In the lab, SrRuO3 (Pnma) shows an ordered moment of 1.4 μB (for Ru, at a low temperature, by neutron diffraction, on a powder). When SrRuO3 (space group Imma, No. 74) (-0.75% isotropic strain within the (001) plane) is calculated with PBE, the electronic DOS in a window of about ±0.2 eV centered on the Fermi energy is 0.390 states/eV per atom, the DOS spin polarization near E_F is -50.29 %, the maximum local spin moment is 1.061 Bohr magnetons, the E_strained − E_unstrained is 1.163 meV atom⁻¹ and the ⟨σ_∥⟩ (tension positive) is -2.045 GPa. We ran GFN1-xTB (tight binding) on C5Si7 (space group Cm, No. 8) (remark: without LO-TO splitting) and found that its highest phonon wavenumber at q = 0 (without LO–TO splitting) is 1458 1/cm. When Rb2TeCl3Br3 (space group R3m, No. 160) (uniaxial [11-20] strain of +4.5%, laterally clamped) is calculated with MACE-MPA-0 (machine-learned potential), the E_strained − E_unstrained is 0.301 meV atom⁻¹ and the uniaxial tensile stress (negative in compression) is 0.554 GPa. When VN (Fm-3m) is measured, the shear modulus is 159 GPa (isotropic average) and the Young's modulus is 357 GPa (NaCl type). When VN (Fm-3m) is measured, the C12 is 135 GPa (film, line-focus acoustic microscopy). When VN (cubic, Fm-3m) is measured, the C11 is 537 GPa (epitaxial single-crystal film on MgO(001), 2.6 um thick, SAW velocity directional variation). When rock-salt VN (space group Fm-3m, No. 225) is calculated with PBEsol, the electronic DOS in a window of about ±0.2 eV centered on the Fermi energy is 0.859 states/eV per atom, the average Fermi velocity is 4.358 10⁵ m/s, the modulus of rigidity (Hill average) is 171.4 GPa, the aggregate Young's modulus Y (VRH) is 440.9 GPa, the C11 is 688.1 GPa and the C12 is 170.4 GPa. As measured, RuSi (P213) has a band gap of 0.31 eV (activated resistivity). We ran GLLB-SC on B20 RuSi and found that its calculated bandgap is 0.28 eV. We ran PBEsol on a sheet of Ni2PClBr2 (uniaxial ΔL/L_0 = +3% along the in-plane direction orthogonal to a shortest lattice vector) and found that its calculated bandgap is 0.00 eV. We ran PET-MAD-S 1.6 (machine-learned potential) on VTi3Si8 (space group Amm2, No. 38) and found that its bulk modulus B is 135 GPa. When MnFePt2 (space group P2/m, No. 10) (using the MnFeCo2 cell parameters) is calculated with PBE (remark: doubtful), the electronic DOS in a window of about ±0.2 eV centered on the Fermi energy is 0.968 states/eV per atom. In the lab, ZrSiO4 (body-centred tetragonal, I41/amd) shows a band gap of 6.5 eV (approximate). When ZrSiO4 (space group Cmmm, No. 65) is calculated with PBE+U, the calculated bandgap is 1.44 eV. We ran PBE+D3(BJ) on HfSeS (space group P-3m1, No. 164) and found that its bulk modulus B is 38 GPa. When K4ZnP2 (space group R-3m, No. 166) (using the K4CdP2 cell parameters) is calculated with HSEsol, the calculated direct gap E_g,dir is 1.531 eV. When Ge2InSbTe5 (space group P3m1, No. 156) is calculated with rev-vdW-DF2, the atomic volume is 29.8 A^3/atom. When Ti3VSi2Ge2 (space group Pmmm, No. 47) (external pressure of 4 GPa) is calculated with r2SCAN, the atomic volume is 14.4 A^3/atom. Experimentally, SrZn2P2 (P-3m1) has an optical gap of 1.7 eV (an indirect gap, at an unstated temperature, from a diffuse-reflectance Tauc plot, on a powder). We ran HSE06@PBE on SrZn2P2 (space group P-3m1) (+3% shear strain between [11-20] and [0001]) and found that its calculated bandgap is 1.46 eV. When Ag9InSnBi (space group P3m1, No. 156) is calculated with PBE, the atomic volume is 19.9 A^3/atom. When Hf3N4 (space group I-43d) is calculated with PBEsol, the formation energy per atom is -1.46 eV atom⁻¹.